crystal & space group & system & functional & remark & result & measured \\
\hline
cubic RbPbI3 & Pm-3m & - & GGA-PBEsol & - & hole mass (harmonic mean over directions) 0.133 m_e & - \\
NbZrN$_{2}$ & P$\bar{6}$m2, #187 & - & PET-OMAD-S (machine-learned potential) & - & volume 11 Å³ per atom & - \\
Al$_{3}$P$_{2}$As & P3m1, #156 & -0.75% uniaxial strain along [0001] & GGA-PBEsol & - & energy relative to the unstrained cell 0.539 meV/atom; uniaxial stress, positive in tension -1.042 GPa & - \\
Sc$_{2}$LaAlO$_{6}$ & R3, #146 & - & GGA-PBE & - & hole mass (harmonic mean over directions) 2.194 m_e; shear modulus (Hill average) 63.95 GPa; Young's modulus (Hill average) 168.5 GPa; elastic constant C11 271.9 GPa; elastic constant C12 125.7 GPa & - \\
Ir5PdGe2Si & Amm2 & - & GGA-PBE & - & volume 15 Å³ per atom & - \\
VCoTe4 & Cmmm & - & LDA & - & calculated band gap 0.0 eV & - \\
Cs$_{2}$AuBiI$_{6}$ & P4/mmm, #123 & on the lattice of Cs2AuInI6 & GGA-PBEsol & - & calculated band gap 0.0 eV & - \\
ordered HgSe$_{0.75}$Te$_{0.25}$ & P3m1, #156 & - & Stillinger-Weber (force field) & - & lowest optical phonon at the zone centre (negative if imaginary) 28.94 cm⁻¹ & - \\
ω-Nb & P6/mmm & - & rev-vdW-DF2 & - & calculated band gap 0.0 eV & Nb (phase not stated): band gap = 0 eV (a metal, no gap) \\
ordered GaSe$_{0.5}$S$_{0.5}$ & P3m1, #156 & P3m1 order with 0% unlike pairs & PBE+D4 & doubtful: it includes the strain energy of another functional's geometry & energy relative to the P-6m2 order with 33% unlike pairs -0.430 meV/atom & - \\
ordered Ge$_{0.5}$Si$_{0.5}$O$_{2}$ & C2, #5 & - & GGA-PBE & - & volume 16 Å³ per atom & - \\
Fe2PBi & P-6m2 & - & GGA-PBE & - & calculated band gap 0.0 eV & - \\
IrPtCu$_{9}$Al & Imm2, #44 & -4.5% biaxial strain in the (001) plane & MACE-MPA-0 (machine-learned potential) & - & volume 12 Å³ per atom & - \\
copper iron tin sulfide (Cu$_{2}$FeSnS$_{4}$) & Fmm2, #42 & - & GGA-PBEsol & - & volume 19 Å³ per atom & Cu2FeSnS4 (P-42m): volume = 19.84 Å³/atom (diffraction) \\
monoclinic gadolinia & - & -3.6% biaxial strain in the (001) plane & CHGNet 0.3.0 (machine-learned potential) & - & energy relative to the unstrained cell 27.89 meV/atom; mean in-plane stress, positive in tension -8.711 GPa & - \\
NbWGeSi$_{3}$ & Amm2, #38 & - & PET-OMAD-S (machine-learned potential) & - & bulk modulus 181 GPa & - \\